First-principles data

Cs₂EuF₆K (space group No. 225) by HSE06 -> calculated minimum vertical gap between the valence and conduction bands 5.32 eV
LiCrS2 (space group P-3m1) by r²SCAN+rVV10 -> maximum local moment m_max 2.67 μB, spontaneous magnetization 0.00 T, energy change from FM to the most stable non-FM ordering -14 meV per magnetic atom; vs observed: ordered moment 2.26 μB (powder, for Cr, neutron diffraction)
Na3Al2(PO4)3 (space group Cc) by HSE06 -> calculated minimum vertical gap between the valence and conduction bands 7.10 eV, crystallographic density Dx 3.06 g/cm³, E_hull (compound itself excluded from the hull) 6 meV per atom
Ni₂SiV (space group No. 225) by r2SCAN -> crystallographic density Dx 7.21 g/cm³, E_hull (compound itself excluded from the hull) 139 meV per atom, atomization energy per atom 5.04 eV/atom, DOS at the Fermi level 0.68 per eV per atom
TlNiCl3 (space group Pm-3m) by HSE06+D3 -> net magnetization 0.0 μ_B/atom
TiOF (titanium(III) oxyfluoride) (space group No. 33) by r²SCAN+U -> crystallographic density Dx 4.02 g/cm³, E_hull (compound itself excluded from the hull) 30 meV per atom; vs observed: TiOF (rutile, P42/mnm): density 4.22 g/cm³ (X-ray density, X-ray cell)
Ge₄Lu₃Rh₄ (space group No. 71) by r2SCAN -> crystallographic density Dx 10.73 g/cm³, E_hull (compound itself excluded from the hull) 50 meV per atom, atomization energy per atom 5.51 eV/atom, DOS at the Fermi level 0.44 per eV per atom
Ba₅OTe₄ (space group No. 129) by r2SCAN -> crystallographic density Dx 5.09 g/cm³, E_hull (compound itself excluded from the hull) 6 meV per atom, atomization energy per atom 4.47 eV/atom
Ba₂F₇Y (space group No. 71) by r2SCAN -> crystallographic density Dx 5.29 g/cm³, E_hull (compound itself excluded from the hull) 50 meV per atom, atomization energy per atom 5.72 eV/atom
Bi₂MnS₄ (space group No. 12) by r2SCAN -> net magnetization 0.0 μ_B/atom
simmonsite AlF₆LiNa₂ by r²SCAN+rVV10 -> crystallographic density Dx 3.18 g/cm³, E_hull (compound itself excluded from the hull) -7 meV per atom, atomization energy per atom 4.76 eV/atom
Fe₄Ge₂Lu (space group No. 58) by r2SCAN -> net magnetization 1.4 μ_B/atom
Ta3SI7 (space group P3m1) by r²SCAN+rVV10 -> calculated band gap 0.7 eV
La₂O₅Re (space group No. 12) by r2SCAN -> formation energy from the elements -3.1 eV/atom
CuF₆Rb₂Tl (space group No. 225) by r2SCAN -> net magnetization 0.0 μ_B/atom
Ca2ScCAs (space group P4/mmm) by r2SCAN -> calculated band gap 0.0 eV
Cl₄LiMn (space group No. 43) by r²SCAN+U+rVV10 -> net magnetization 0.7 μ_B/atom
AlBBaO₄ (space group No. 161) by r2SCAN -> average volume per atom 14 Å^3/atom
CIr₃U₅ (space group No. 193) by r2SCAN -> crystallographic density Dx 16.15 g/cm³, atomization energy per atom 6.69 eV/atom, DOS at the Fermi level 1.55 per eV per atom
CCl₂N₂S₂ (space group No. 61) by rev-vdW-DF2 -> crystallographic density Dx 2.18 g/cm³
Mg3Ru (space group P4/mmm) by r2SCAN -> net magnetization 0.0 μ_B/atom
Co₃Pt (space group No. 139) by r2SCAN -> average volume per atom 12 Å^3/atom
Ni2Ga2S5 (space group P-3m1) by r2SCAN -> net magnetization 0.0 μ_B/atom
LiTbGa6 (space group Fm-3m) by r2SCAN -> average volume per atom 18 Å^3/atom
ZrRh2Zn (space group Fm-3m) by r2SCAN -> crystallographic density Dx 9.81 g/cm³, E_hull (compound itself excluded from the hull) -98 meV per atom, atomization energy per atom 5.34 eV/atom, DOS at the Fermi level 0.19 per eV per atom
TaOF₃ (tantalum oxide trifluoride) (space group No. 81) by r²SCAN+rVV10 -> net magnetization 0.0 μ_B/atom
Co₃O₄ (tricobalt tetraoxide) (space group No. 65) by r²SCAN+U -> net magnetization 0.0 μ_B/atom
Na₂NpO₄ (space group No. 65) by r2SCAN -> crystallographic density Dx 5.17 g/cm³, E_hull (compound itself excluded from the hull) 51 meV per atom, atomization energy per atom 5.18 eV/atom
As₂Li₂MgPd₂ (space group No. 166) by r2SCAN -> average volume per atom 17 Å^3/atom
HNiO₄Os (space group No. 9) by a study of an altermagnet's splitting in HSE06 (with r²SCAN+U's k-mesh correction) (remark: from a coarse k-mesh) -> average altermagnetic splitting ⟨ΔE⟩ from HSE06 0.096 eV
Ba₃BeS₄ (space group No. 217) by r2SCAN -> crystallographic density Dx 4.38 g/cm³, E_hull (compound itself excluded from the hull) 235 meV per atom, atomization energy per atom 4.61 eV/atom
ZrSiSe (zirconium silicon selenide) (space group No. 129) by r²SCAN+rVV10 -> crystallographic density Dx 5.91 g/cm³, E_hull (compound itself excluded from the hull) -110 meV per atom, atomization energy per atom 5.74 eV/atom, DOS at the Fermi level 0.09 per eV per atom; vs observed: density 5.98 g/cm³ (tetragonal, X-ray density)